Calculated properties

BeK4As2 (space group R-3m) by r2SCAN+rVV10 -> lattice thermal conductivity in its worst direction at 300 K by the Boltzmann equation in r2SCAN 1.23 W/(m K), mean width of the phonons, as a share of their frequency, at 300 K by the Boltzmann equation in r2SCAN 3.2 %, ratio of the best direction's lattice thermal conductivity to the worst's at 300 K by the Boltzmann equation in r2SCAN 1.19, free path beyond which half of the heat is carried at 300 K by the Boltzmann equation in r2SCAN 13.7 nm, mean lattice thermal conductivity with one isotope of each element at 300 K by the Boltzmann equation in r2SCAN 1.39 W/(m K), lattice thermal conductivity in its best direction at 300 K by the Boltzmann equation in r2SCAN 1.46 W/(m K)
MoH2 (space group Fm-3m) by DFT (r2SCAN) -> volume 7 Å³/atom
alpha-TiNBr by r2SCAN+D4 -> net magnetic moment 0.0 μB/atom
BeZn3Te4 (space group P-43m) by r2SCAN, of the electrons alone, at long wavelengths -> birefringence 0.000, refractive index 2.754
BiBa2Br (space group R-3m), gap: own, wavelength: 2000, thickness: 500 by r2SCAN+rVV10 -> calculated height of the onset of absorption above the band gap 0.13 eV, calculated Kane energy of the transition across the least direct gap 0.66 eV, spread of the onset of absorption between polarisations 0.22 eV, absorption coefficient at 2000 nm 0.00 per μm, limiting solar efficiency of a film 500 nm thick 27.7 %, refractive index at 2000 nm 2.81
ZnSnF6 (space group Fm-3m) by DFT-PBEsol -> volume 16 Å³/atom; vs measured: ZnSnF6 (R-3): volume = 13.55 Å³/atom (diffraction)
Pt2TmSi2 (space group I4/mmm) by DFT (r2SCAN) (remark: 4f moments left out) -> net magnetic moment 0.0 μB/atom
YOBr (space group C2/m) by r2SCAN+D4 -> density-of-states mass of the electrons 3.90 mₑ, electrons' least distance to the next band, among the states near their edge 0.03 eV, electron mass in the lightest direction 1.10 mₑ, electron mass in the heaviest direction 6.99 mₑ, electrons' distance to the next band at their edge 0.14 eV, density-of-states mass of the holes 3.82 mₑ
ZnLiSb (space group P4/nmm) by DFT (r2SCAN) -> volume 21 Å³/atom
L12 Al3Hf by DFT (r2SCAN) -> net magnetic moment 0.0 μB/atom
IrMo3 (space group Pm-3n) by DFT (r2SCAN) -> formation energy -0.1 eV/atom
PbRbBr3 (space group Cmcm) by r2SCAN+rVV10 -> density-of-states mass of the electrons 1.02 mₑ, electron mass in the lightest direction 0.33 mₑ, electron mass in the heaviest direction 1.33 mₑ, electrons' distance to the next band at their edge 0.02 eV, density-of-states mass of the holes 1.20 mₑ, hole mass in the lightest direction 0.45 mₑ
ThSb (space group Fm-3m) by PBEsol, Reuss's bound at 300 K -> Reuss bulk modulus at 300 K by PBEsol 85 GPa; vs measured: bulk modulus = 84 GPa (high-pressure X-ray diffraction)
calcite-type ScBO3 by hybrid DFT (HSE06) -> calculated band gap 6.3 eV
NaSbF6 (space group Fm-3m) by DFT (r2SCAN) -> density 2.99 g/cm³, energy above competing phases 7 meV/atom, cohesive energy 3.84 eV/atom
Na2CO3 (space group P63/mmc) by hybrid DFT (HSE06) -> calculated least direct gap 4.99 eV, density 2.38 g/cm³, energy above competing phases 20 meV/atom; vs measured: Na2CO3 (C2/m): density = 2510 kg/m³ (323 to 373 K)